DFT results

When BeZnSi2P4 (space group I-4) is calculated with HSE06, the volume per atom is 17.8 Å3/atom.
We ran r²SCAN+U on MgCo2Tc2O8 (space group Imm2) and found that its volume per atom is 10.8 Å3/atom.
When B32 lithium aluminide is calculated with r²SCAN, the volume per atom is 15.9 Å3/atom.
We ran r²SCANh on 2H delafossite copper(I) aluminate and found that its volume per atom is 9.8 Å3/atom. Experimentally, CuAlO2 (P63/mmc) has a volume of 9.99 Å³/atom (diffraction).
When half-Heusler BiAuCa is calculated with PBEsol, the volume per atom is 26.7 Å3/atom. When it is measured, the volume is 26.80 Å³/atom (diffraction).
We ran r²SCAN on orthorhombic CoHoGe (space group Pnma) and found that its volume per atom is 17.3 Å3/atom.
When rhombohedral PdSr8N4 (space group R-3m) is calculated with r²SCAN+rVV10, the volume per atom is 27.6 Å3/atom.
When Sc3GeN2 (space group P63/mmc) is calculated with r²SCAN, the volume per atom is 14.0 Å3/atom.
When InMoO4 (space group Cmmm) is calculated with r²SCAN, the volume per atom is 12.0 Å3/atom.
We ran r²SCAN on tetragonal GaCd2CuSe4 (space group I-42m) and found that its volume per atom is 25.2 Å3/atom.
When orthorhombic MoW (space group Cmmm) is calculated with r²SCAN, the volume per atom is 15.8 Å3/atom.
We ran r²SCANh on Na4CuO3 (space group Cc) and found that its volume per atom is 14.3 Å3/atom.